Simulation summary

SbSe2 (No. 166), 2D sheet, layer count 1 by rVV10 => electron work function 5.58 eV
SrBi2O4 (No. 12), K at the Sr position, 1-in-4 replacement by LDA (remark: doubtful: it includes the strain energy of another functional's geometry) => substitutional energy 4.74 eV
D03 Ta3W, (110) surface plane, 9.2 Å thick film by optB88-vdW => electron work function 4.98 eV
SbInSeTe2 (No. 160) by r²SCAN+D3(BJ) => unit-cell edge length a 4.185 Å, unit-cell parameter c 29.77 Å, volumetric mass density 6.297 g/cm³, average nearest-neighbor distance ⟨d_NN⟩ 2.921 Å, average interlayer spacing 9.925 Å
Hg4SSe2Te (No. 121), neutral Se-on-S antisite, vs. pure elements, 32 atoms/cell by MACE-MPA-0 (machine-learned potential) => formation energy E_f -0.17 eV
Y2Pd6B (R-3m), (0001) surface, 9.3 Å film by PBEsol => surface energy per unit area 1.44 J/m²
Cd4ZnTe5 (No. 82), (100) surface plane, 10.1 Å thick film by r2SCAN => electron affinity 3.95 eV
Sr2IrZn7 (No. 115), neutral missing Zn atom (site 3 of 5), vs. pure elements, 30 atoms/cell by SG4 (remark: doubtful: it includes the strain energy of another functional's geometry) => formation energy E_f 1.17 eV
Sn4GeS4Se6 (No. 156), In at the Sn position (site 2 of 4), 1-in-12 replacement by r²SCAN+D3(BJ) => unit-cell edge length a 3.707 Å, unit-cell parameter c 30.57 Å, average distance from the dopant site to its 6 nearest neighbors 2.717 Å, ΔV/V (per-atom volumes) -0.028 %
PtAu15 (No. 187), neutral missing Au atom (site 5 of 5), 32-atom simulation cell by HSE06 => DOS near E_F (about ±0.4 eV) 0.273 states/eV per atom
cadmium pyrotantalate (Cd2Ta2O7) (No. 12) by HSE06 => calculated bandgap 4.61 eV; vs experiment: Cd2Ta2O7 (Fd-3m): band gap 3.35 eV
Sc4Te5Se (C2) by PBEsol => atomic volume 28.1 Å³/atom
Sc4AgZn (No. 123), (110) surface plane, 9.2 Å thick film by PBEsol => electron work function 3.30 eV
Hf4VN4 (No. 87), (110) surface plane, 19.5 Å thick film by r²SCAN+SOC (remark: doubtful: it includes the strain energy of another functional's geometry) => surface energy per unit area 2.89 J/m²
strontium monoaluminate (SrAl2O4) (No. 40), N at the O position (site 1 of 3), 12.5% N doping by r²SCAN+SOC => total spin magnetic moment of the cell 1 μ_B, largest atomic spin magnetic moment 0.545 μ_B, maximum absolute site-resolved orbital moment m_orb 0.000 μ_B
Ti4NbVSi4 (No. 83) by PBEsol => formation enthalpy -0.79 eV per atom
BaIrGe3 (No. 107) by r2SCAN => DOS near E_F (about ±0.4 eV) 0.378 states/eV per atom
HfZr2N (R-3m), (11-20) surface, 8.0 Å film by PET-OMat-S (machine-learned potential) => surface energy per unit area 1.77 J/m²
Mn3Al9Si (P63/mmc) by r²SCAN+rVV10 (remark: doubtful: the moment doesn't fit the electron count, so bands are partly filled on this k-mesh) => largest atomic spin magnetic moment 1.984 μ_B
distrontium stannate (Sr2SnO4) (No. 138) by HSE06 => calculated largest energy gap near the Fermi level 4.640 eV, calculated ε(lowest unoccupied) − ε(highest occupied) 4.640 eV; vs experiment: Sr2SnO4 (Cmce): optical gap 4.6 eV (roughly, at an unstated temperature, by optical absorption)
A15 V3Sb (No. 223), Sn at the Sb position, 1-in-8 replacement by PET-MAD-S 1.6 (machine-learned potential) => substitutional energy 0.64 eV
Hf2Mo3Cr (R-3m), neutral Mo-on-Cr antisite, 24-atom cell by r²SCAN+rVV10 => DOS near E_F (about ±0.4 eV) 0.560 states/eV per atom
In3Ga5P5As3 (Pmm2), neutral As vacancy (next to 2 Ga and 2 In), 32-atom cell by r2SCAN (remark: doubtful) => total spin magnetic moment of the cell 0.333 μ_B, largest atomic spin magnetic moment 0.034 μ_B
LaFe2Si (No. 160), (11-20) surface plane, 3.9 Å thick film by HSE12s (remark: doubtful) => electron work function 3.77 eV